Calculated properties

## LiNbOsSn (space group F4̄3m)
rev-vdW-DF2 results
Poisson's ratio (Hill): 0.307
longitudinal sound velocity v_l (polycrystalline): 4.992 km s⁻¹
transverse acoustic velocity v_T in polycrystalline form: 2.635 km s⁻¹
Debye temperature (elastic): 346.8 K

## ordered MoS₀.₅SeTe₀.₅ (space group P3m1), cell parameters taken from Sn₂SSe₂Te
HSE06 hybrid DFT results
computed energy gap: 0.00 eV

## ordered Mg₀.₅Cd₀.₅S (space group P4̄m2), -3.6% biaxial strain parallel to (001), zero out-of-plane strain
mBEEF results
E_strained − E_unstrained: 28.02 meV per atom
average of the two in-plane principal stresses (tension taken as positive): -5.187 GPa

## IrO2 (space group P42/mnm), -3.6% biaxial strain in the (110) plane
HSE06 hybrid DFT results
computed energy gap: 0.00 eV
lab value: unstrained IrO2 (rutile, P42/mnm): band gap 0 eV (metallic, no gap)

## B₅N₃PAs (space group Imm2)
SG4 results
cell volume per atom: 8.2 Å^3/atom

## ordered BaZnGe₀.₅Sn₀.₅ (space group P6̄m2)
HISS results
mean density of states in a window of roughly ±0.2 eV centred on E_F: 0.189 states/eV per atom

## In5P4Sb (space group I-4m2)
PET-OMat-S (machine-learned potential) results
lowest q = 0 optical phonon frequency ν_opt (minus sign if imaginary): 37.43 cm⁻¹
lattice thermal conductivity at 300 K, averaged over x, y and z: 11.96 W/m-K
phonon thermal conductivity perpendicular to the c-axis at 300 K: 14.23 W/m-K
Tr(κ_L)/3 at 300 K with zero isotopic mass variance: 12.00 W/m-K

## SrPb₃S₄ (space group R3̄m)
r2SCAN meta-GGA results
length of lattice vector a: 4.241 Å
length of lattice vector c: 41.57 Å
theoretical density: 6.443 g cm⁻³
average nearest-neighbour interatomic distance: 2.994 Å
shortest S–neighbor distance in the first coordination shell: 2.992 Å
longest S bond length in the first coordination shell: 3.015 Å

## zinc blende aluminium nitride
AFQMC results
atomization energy per atom: 5.801 eV atom⁻¹
lab value: AlN (wurtzite, P63mc): cohesive energy 5.835 eV per atom

## magnesium selenate (space group Pmn2₁)
DFT (PBEsol) results
formation energy per atom: -1.47 eV atom⁻¹
lab value: MgSeO4 (phase not stated): formation enthalpy -968.51 kJ/mol (298 K)

## Pt₄NbV₃ (space group I4/mmm)
AM05 results
remark: doubtful: it includes the strain energy of another functional's geometry
formation energy per atom: -0.57 eV atom⁻¹

## ordered Mg₀.₄Cd₀.₂Zn₀.₄Se (space group Imm2)
DFT (PBEsol) results
formation energy per atom: -0.85 eV atom⁻¹

## MoIr (space group P4/mmm)
r2SCAN+rVV10 results
cell volume per atom: 14.6 Å^3/atom
lab value: MoIr (Pmma): volume 14.64 Å³/atom (diffraction)

## KS (space group Immm)
WC results
computed energy gap: 1.57 eV

## Zr₂TiCu (space group P4/mmm)
MS1 results
mean density of states in a window of roughly ±0.2 eV centred on E_F: 0.763 states/eV per atom
mean Fermi velocity ⟨v_F⟩: 2.946 10⁵ m/s

## ordered Zn₀.₅Hg₀.₅S₀.₅Te₀.₅ (space group Pmm2)
DFT (PBEsol) results
cell volume per atom: 26.2 Å^3/atom

## SrIrAs (space group P6₃/mmc)
GAM results
lowest q = 0 optical phonon frequency ν_opt (minus sign if imaginary): 43.40 cm⁻¹

## Y3BiO2S4 (space group Cm)
DFT (PBEsol) results
low-frequency dielectric constant: 30.6

## Hf2GeS4Se2 (space group Cm), -0.5% uniaxial strain along [010]
HSE06+D3(BJ) results
remark: without LO-TO splitting
highest optical phonon frequency at Γ: 370 cm⁻¹

## Ba₂Au₂In (space group Immm)
PET-MAD-S 1.6 (machine-learned potential) results
lowest q = 0 optical phonon frequency ν_opt (minus sign if imaginary): 39.68 cm⁻¹

## ordered KCaP₀.₅As₀.₅ (space group P4mm)
r2SCAN meta-GGA results
cell volume per atom: 32.4 Å^3/atom

## WPt3 (space group P4/mmm)
DFT (PBEsol) results
theoretical density: 21.19 g cm⁻³
average nearest-neighbour interatomic distance: 2.731 Å
length of lattice vector a: 2.757 Å
length of lattice vector c: 7.926 Å
average distance from the W site to its 12 nearest neighbors: 2.734 Å

## ordered CuAlTe₁.₅Se₀.₅ (space group C2)
HSE06 hybrid DFT results
Te–neighbour distance averaged over the 4 closest atoms: 2.613 Å

## Mg₂Pd₂Al (space group Immm)
PET-OMat-S (machine-learned potential) results
formation energy per atom: -0.65 eV atom⁻¹

## Cu2ZnBr4 (space group P-42m), at 3 GPa
HISS results
cell volume per atom: 23.5 Å^3/atom

## ordered Sn₀.₁₂₅Si₀.₈₇₅ (space group R3), cell parameters taken from GeSi₇
vdW-DF3-opt1 results
mean density of states in a window of roughly ±0.2 eV centred on E_F: 0.104 states/eV per atom

## ordered Rb₀.₅K₀.₂₅Na₀.₂₅AuSe₀.₅S₀.₅ (space group Imm2)
r2SCAN meta-GGA results
effective mass of electrons: 0.42 mₑ

## InGa3Al3As7 (space group R3m)
r2SCAN-L results
computed minimum direct band gap: 0.548 eV

## RbCdIrBr₄Cl₂ (space group C2)
r2SCAN meta-GGA results
computed energy gap: 2.26 eV

## Mn₂SnNi₉ (space group P3̄m1)
PBEsol+SOC results
net spin moment: 0.80 μB/atom

## rock-salt NaBr (space group Fm-3m), +1.12% shear strain between [110] and [001]
DFT (PBEsol) results
lowest q = 0 optical phonon frequency ν_opt (minus sign if imaginary): 137.3 cm⁻¹

## MgSrZn₂O₄ (space group I4̄2m)
r2SCAN meta-GGA results
effective mass of electrons: 0.28 mₑ